Compound & Space group & Case & Functional & Remark & Result & experiment \\
\hline
B₂Al₄AsSb₅ & P3m1 & - & PBEsol & - & G_H 35.23 GPa; Hill-averaged Young's modulus 89.47 GPa; C11 109.3 GPa; C12 40.55 GPa; C13 35.07 GPa; C33 146.4 GPa & - \\
Ca4SiGeO8 & F222 & - & MACE-MPA-0 (machine-learned potential) & - & volume 14 A^3/atom & - \\
Zn₃CdSe₄ & Amm2 & - & HISS+SOC & - & minimum optical phonon frequency ω_min at the Γ point (imaginary modes negative) 22.50 1/cm & - \\
NaLiRaSnSe₄ & I4̄ & +2.4% uniaxial strain along [001] & r2SCAN & without LO-TO splitting & maximum zone-center phonon frequency (no LO-TO splitting) 317 1/cm & - \\
Ga3AlAs2Sb2 & P3m1 & - & SevenNet-0 (machine-learned potential) & - & formation energy -0.3 eV per atom & - \\
In₂GaAsBi₂ & I4̄m2 & on the lattice of In2GaAsSb2 & PET-MAD-S 1.6 (machine-learned potential) & - & minimum optical phonon frequency ω_min at the Γ point (imaginary modes negative) 32.32 1/cm & - \\
TiTaIn₂ & P4/mmm & - & SCAN+rVV10 & - & average DOS within approximately ±0.2 eV of the Fermi level 0.553 states/eV per atom & - \\
InAl₂N₃ & P3̄m1 & +1.6% uniaxial strain along [11-20] & HSE06 & - & calculated band-gap energy 3.7 eV & - \\
CrIr2 & Fmmm & - & r2SCAN & - & volume 13 A^3/atom & - \\
ScPdCuSn & F4̄3m & - & PBEsol & - & C44 67.46 GPa; Drude plasma energy ħω_p averaged over directions 4.266 eV; orientation-averaged ρλ product 15.58 10⁻¹⁶ Ω m²; polycrystalline Poisson's ratio ν (Hill average) 0.384 & - \\
KCdSbCl₆ & P312 & -3% biaxial strain in the (0001) plane & HSE06 & without LO-TO splitting & maximum zone-center phonon frequency (no LO-TO splitting) 255 1/cm & - \\
Na₂SnH₆ & Fm3̄m & - & HSE06 & - & calculated lowest direct band-gap energy E_dir 1.886 eV & - \\
ZnAl2Se4 & I-42m & +2% biaxial strain in the (110) plane & PBEsol & - & elastic strain energy 5.782 meV atom⁻¹; average in-plane normal stress (+ tensile, − compressive) 1.913 GPa & - \\
Hg₆S₂TeSe₃ & P1 & - & Stillinger-Weber (force field) & - & incompressibility 55 GPa & - \\
AuInSn & P42/mmc & - & PBEsol & - & ρ(300 K) 13 micro-ohm cm & - \\
SrCaSb2O4Cl2 & Amm2 & - & LDA & - & minimum optical phonon frequency ω_min at the Γ point (imaginary modes negative) 100.0 1/cm & - \\
Zr3S2Se2Te2 & P3m1 & - & LDA & - & volume 24 A^3/atom & - \\
Ga₆P₂As₃Sb & P4̄m2 & +2% biaxial strain in the (001) plane & GFN1-xTB (tight binding) & - & volume 25 A^3/atom & - \\
BaLa₂O₂ & I4/mmm & on the lattice of BaY2O2 & r2SCAN & - & average DOS within approximately ±0.2 eV of the Fermi level 1.011 states/eV per atom; Drude plasma energy ħω_p averaged over directions 1.652 eV; free-carrier plasma energy in the ab plane 1.693 eV; free-carrier plasma energy in the c direction 1.565 eV; orientation-averaged ρλ product 39.17 10⁻¹⁶ Ω m²; ab-plane ρ × λ 37.37 10⁻¹⁶ Ω m² & - \\
NbWIrCu & Pmm2 & - & PBEsol & - & minimum optical phonon frequency ω_min at the Γ point (imaginary modes negative) 87.66 1/cm; electron-phonon coupling parameter 0.467; electron mean free path at 300 K 5.442 nm & - \\
LaBr₂I & R3̄m & - & PET-OMAD-S+D3(BJ) (machine-learned potential) & - & formation energy -1.7 eV per atom & - \\
MoAl & Fd3̄m & - & PBEsol & - & average DOS within approximately ±0.2 eV of the Fermi level 0.279 states/eV per atom; G_H 60.46 GPa; Hill-averaged Young's modulus 164.5 GPa; C11 225.8 GPa; C12 181.0 GPa; C44 114.4 GPa & - \\
InGaS₂ & I4/mcm & - & MS1 & - & average DOS within approximately ±0.4 eV of the Fermi level 0.112 states/eV per atom & - \\
Ti₂ZrVGe₂ & P4̄m2 & - & HSE06 & - & volume 17 A^3/atom & - \\
PtCu & P4/nmm & on the lattice of PtAu & optB88-vdW & - & average DOS within approximately ±0.2 eV of the Fermi level 0.852 states/eV per atom; average v_F 4.141 10⁵ m/s & - \\
α-PbO & P4/nmm & - & r2SCAN+rVV10 & - & volume 20 A^3/atom & volume = 19.84 Å³/atom (diffraction) \\
Zn₅S₂Te₃ & Imm2 & - & r2SCAN & - & minimum optical phonon frequency ω_min at the Γ point (imaginary modes negative) 47.45 1/cm; isotropic average of the lattice thermal conductivity tensor at 300 K 8.429 W/m-K; Tr(κ_L)/3 at 300 K with zero isotopic mass variance 8.683 W/m-K & - \\
Na₂MnSnS₄ & I4̄ & - & LDA & doubtful: it includes the strain energy of another functional's geometry & formation energy -0.8 eV per atom & - \\
Ta4W2Mo3 & P-3m1 & - & MS0 & - & formation energy -0.2 eV per atom & - \\
HfTi₄S₁₀ & C2/m & - & GW (G0W0 from r2SCAN) & - & calculated band-gap energy 1.0 eV & - \\
Ba₂AgP & R3m & - & SCAN & - & formation energy -0.8 eV per atom & - \\
MgScZr₂ & P4mm & - & PBEsol & - & minimum optical phonon frequency ω_min at the Γ point (imaginary modes negative) 93.72 1/cm; ρ_ph(300 K) in the ab plane 75.11 micro-ohm cm; c-axis electron-phonon resistivity at 300 K 122.0 micro-ohm cm; electron-phonon coupling parameter 0.827; electron mean free path at 300 K 2.112 nm & - \\